When delafossite YbAgO2 (temp. 600 K) is calculated with DFT-r2SCAN, the frequency at 50% cumulative lattice thermal conductivity is 73 cm⁻¹ and the frequency at 90% cumulative lattice thermal conductivity is 172 cm⁻¹. When AlB2-type VB2 (P6/mmm, hexagonal) is calculated with DFT-r2SCAN, the root-mean-square displacement of V along one axis at 0 K is 0.035 angstrom and the root-mean-square displacement of B along one axis at 0 K is 0.051 angstrom. We ran HSE06 with spin–orbit coupling on IrSbS4 (C2/m) and found that its intrinsic S at T = 900 K (DOS scattering model) is -507 uV/K. We ran DFT-r2SCAN on CuZnF6 (R-3, rhombohedral) (temp. 300 K) and found that its percentage ratio of third-order to harmonic forces under classical thermal sampling is 21, its four-phonon share of heat-carrying phonon scattering in per cent is 8 and its 100 × κ_C/(κ_P + κ_C) is 7. When BaFeF5 (P2_1/c, monoclinic) is calculated with DFT-HSE06, the clamped-ion dielectric permittivity ε(∞) is 2.35, the refractive index (RI) is 1.53, the linear birefringence is 0.042, the sub-bandgap reflectance is 0.044 and the electronic polarizability α_e is 7.94 Å³ per formula unit. We ran r²SCAN with spin–orbit coupling on CB electrons in Li3SmBi2 (P-3m1, trigonal) (remark: The undoped crystal's own electrons and holes change the coefficient by 10 μV/K or more up to 10²¹ per cm³ at 300 K, up to 10²¹ at 600 K and up to 10²¹ at 900 K, and the second set's often at heavier doping and lower temperature too. Those values hang on the overlap, and on giving electrons and holes the same relaxation time. r2SCAN can close a real gap. In the DFT code and without spin-orbit coupling, HSE06 gives these bands no gap) and found that its Seebeck coefficient at 900 K and a carrier concentration of 1e+18 cm⁻³ is -23 uV/K, its Seebeck coefficient at 900 K and a carrier concentration of 1e+19 cm⁻³ is -25 uV/K, its Seebeck coefficient at 900 K and a carrier concentration of 1e+20 cm⁻³ is -35 uV/K and its Seebeck coefficient at 900 K and a carrier concentration of 1e+21 cm⁻³ is -74 uV/K. We ran r²SCAN with spin–orbit coupling on p-type carriers in Ba3SrMg2Si4O14 (Cm, monoclinic) (remark: The holes are so heavy that they may hop rather than move in bands, which the calculation assumes) and found that its Seebeck coefficient at 900 K and a carrier concentration of 1e+18 cm⁻³ is 861 uV/K, its Seebeck coefficient at 900 K and a carrier concentration of 1e+19 cm⁻³ is 663 uV/K, its Seebeck coefficient at 900 K and a carrier concentration of 1e+20 cm⁻³ is 464 uV/K and its Seebeck coefficient at 900 K and a carrier concentration of 1e+21 cm⁻³ is 266 uV/K. When CB electrons in antiperovskite Y3AlC is calculated with HSE06 with spin–orbit coupling, the Seebeck coefficient at 300 K and a carrier concentration of 1e+18 cm⁻³ is -32 uV/K, the Seebeck coefficient at 300 K and a carrier concentration of 1e+19 cm⁻³ is -34 uV/K, the Seebeck coefficient at 300 K and a carrier concentration of 1e+20 cm⁻³ is -40 uV/K and the Seebeck coefficient at 300 K and a carrier concentration of 1e+21 cm⁻³ is -28 uV/K. When half-Heusler HfPtSn is calculated with DFT-r2SCAN, the max. thickness-shear k² is 0.0 %, the highest e_31,f under substrate clamping is 0.00 C/m2 and the largest energy harvesting figure of merit e_31,f²/ε is 0 GPa. When electrons in ZnIn2Te2S2 (P1) is calculated with HSE06 with spin–orbit coupling, the (S²σ/τ)_max at T = 300 K is 3.6 ×10¹⁰ W/(m K² s), the (S²σ/τ)_max at T = 600 K is 13 ×10¹⁰ W/(m K² s) and the (S²σ/τ)_max at T = 900 K is 27 ×10¹⁰ W/(m K² s). We ran HSE06 with spin–orbit coupling on p-type carriers in Sb2TeS2 (R3m, rhombohedral) and found that its Seebeck coefficient at 300 K and a carrier concentration of 1e+18 cm⁻³ is 535 uV/K, its Seebeck coefficient at 300 K and a carrier concentration of 1e+19 cm⁻³ is 342 uV/K, its Seebeck coefficient at 300 K and a carrier concentration of 1e+20 cm⁻³ is 176 uV/K and its Seebeck coefficient at 300 K and a carrier concentration of 1e+21 cm⁻³ is 57 uV/K. When Na6CdO4 (P4_2/nmc, tetragonal) is calculated with DFT-r2SCAN, the avg. on-site spring constant k of Na is 70 N/m, the avg. on-site spring constant k of Cd is 133 N/m and the avg. on-site spring constant k of O is 110 N/m. When p-type carriers in BeCdSn2As4 (I-4, tetragonal) is calculated with r²SCAN with spin–orbit coupling (remark: The undoped crystal's own electrons and holes change the coefficient by 10 μV/K or more up to 10¹⁸ per cm³ at 600 K and up to 10¹⁹ at 900 K, and the second set's often at heavier doping and lower temperature too. Those values, of which some even have their sign reversed, hang on the gap, and on giving electrons and holes the same relaxation time. r2SCAN usually makes a gap too narrow. HSE06 gives these bands a gap of 0.77 eV), the maximum power factor divided by relaxation time at 300 K with a Seebeck coefficient magnitude of at least 100 μV/K is 6.2 ×10¹⁰ W/(m K² s) and the maximum power factor divided by relaxation time at 600 K with a Seebeck coefficient magnitude of at least 100 μV/K is 27 ×10¹⁰ W/(m K² s). We ran DFT-r2SCAN on orthorhombic perovskite BaPuO3 and found that its μ_Pu is 3.56 Bohr magnetons. We ran r²SCAN+U on Ni2HfGeO6 (R3, rhombohedral) and found that its phonon free energy F_ph(50 K) is 69 meV/atom, its phonon free energy F_ph(100 K) is 68 meV/atom, its phonon free energy F_ph(200 K) is 61 meV/atom, its phonon free energy F_ph(298 K) is 46 meV/atom, its phonon free energy F_ph(600 K) is -34 meV/atom and its phonon free energy F_ph(1000 K) is -195 meV/atom. We ran DFT-HSE06 on Na3ErV2O8 (P21/c) and found that its clamped-ion dielectric permittivity ε(∞) is 3.11, its refractive index (RI) is 1.76, its linear birefringence is 0.042, its sub-bandgap reflectance is 0.076 and its electronic polarizability α_e is 18.6 Å³ per formula unit. We ran r²SCAN with spin–orbit coupling on orthorhombic AgInSe2 (remark: The undoped crystal's own electrons and holes change the coefficient by 10 μV/K or more up to 10¹⁸ per cm³ at 600 K and up to 10¹⁹ at 900 K, and the second set's often at heavier doping and lower temperature too. Those values, of which some even have their sign reversed, hang on the gap, and on giving electrons and holes the same relaxation time. r2SCAN usually makes a gap too narrow. HSE06 gives these bands a gap of 0.99 eV) and found that its intrinsic S at T = 300 K (DOS scattering model) is -786 uV/K, its intrinsic S at T = 600 K (DOS scattering model) is -377 uV/K and its intrinsic S at T = 900 K (DOS scattering model) is -239 uV/K. When CaCu3O4 (Cmmm, orthorhombic) (temp. 300 K) is calculated with DFT-r2SCAN, the median phonon group velocity (heat-carrying modes, κ_max direction) is 3.2 km/s and the κ-weighted median phonon lifetime for transport along the most conductive direction is 2.2 ps. When Rb3AsO4 (Pnma) is calculated with DFT-r2SCAN, the root mean square displacement (RMSD) of Rb along the crystallographic a axis at 298 K is 0.142 angstrom, the square root of the b-axis mean-square displacement of Rb at 298 K is 0.138 angstrom, the rms thermal displacement of Rb atoms parallel to c at 298 K is 0.142 angstrom, the root mean square displacement (RMSD) of As along the crystallographic a axis at 298 K is 0.104 angstrom, the square root of the b-axis mean-square displacement of As at 298 K is 0.099 angstrom and the rms thermal displacement of As atoms parallel to c at 298 K is 0.102 angstrom. We ran DFT-r2SCAN on AlTaO4 (Pnc2, orthorhombic) (temp. 300 K) and found that its lattice thermal conductivity κ_L in the a direction is 8.9 W/m·K, its κ_ph ∥ b is 8.4 W/m·K and its lattice thermal conductivity κ_l in the c direction is 6.1 W/m·K. Experiment gives AlTaO4 (C2/m) a thermal conductivity of 3.9 W/(m K) (polycrystal, 94.5% dense, 298 K, laser flash with DSC heat capacity). When Cu3TaTeSe3 (R3m, rhombohedral) (temp. 300 K) is calculated with DFT-r2SCAN, the median heat-carrier MFP is 100 nm, the median v_g of heat-carrying phonons is 1.8 km/s and the median relaxation time τ of the heat carriers is 57 ps. When ZrTe5 (Cmcm, orthorhombic) (temp. 600 K) is calculated with r²SCAN+rVV10, the median phonon group velocity (heat-carrying modes, κ_max direction) is 1.3 km/s and the κ-weighted median phonon lifetime for transport along the most conductive direction is 4.0 ps. When Rb6Sn5I6F10 (C2/m) is calculated with r²SCAN+rVV10, the avg. on-site spring constant k of Rb is 35 N/m, the avg. on-site spring constant k of Sn is 155 N/m, the avg. on-site spring constant k of I is 29 N/m and the avg. on-site spring constant k of F is 81 N/m. When Zr2Ni21B6 (Fm-3m, cubic) is calculated with DFT-r2SCAN (remark: without LO-TO splitting), the maximum zone-center phonon frequency (no LO-TO splitting) is 561 cm⁻¹.